1. trigonal CdHgS2 (space group P3m1): SevenNet-l3i5 (machine-learned potential) volume 26.7 Å³ per atom
2. θ-Al2O3, +2% biaxial strain in the (001) plane: GGA-PBE hole mass (harmonic mean over directions) 4.956 m_e, mean in-plane stress, positive in tension 7.644 GPa
3. trigonal MoSTe (space group P-3m1), -1.5% biaxial strain in the (0001) plane: PBE+D3(BJ) strain normal to the (0001) plane 0.608 %
4. Ni: WC density of states within about 0.2 eV of the Fermi level 1.692 states/eV per atom, mean Fermi velocity 2.806 10⁵ m/s, spin polarisation near the Fermi level -78.85 %, largest spin moment on one atom 0.682 μB [observed: ordered moment 0.62 μB (for Ni, neutron scattering)]
5. rhombohedral GaAl2B2N5 (space group R3m): SevenNet-l3i5 (machine-learned potential) (remark: without LO-TO splitting) highest zone-center phonon frequency 1104 cm⁻¹
6. TaNb4CN4 (space group Amm2): PET-OMAD-S (machine-learned potential) lowest optical phonon at the zone centre (negative if imaginary) 98.01 cm⁻¹
7. EuIrAs (space group P213): PBE+U net magnetic moment 2.34 μB per atom
8. tetragonal Mn2PtPd5 (space group P4/mmm), +0.8% biaxial strain in the (110) plane: PET-OMat-S (machine-learned potential) energy relative to the unstrained cell 1.475 meV/atom, mean in-plane stress, positive in tension 1.949 GPa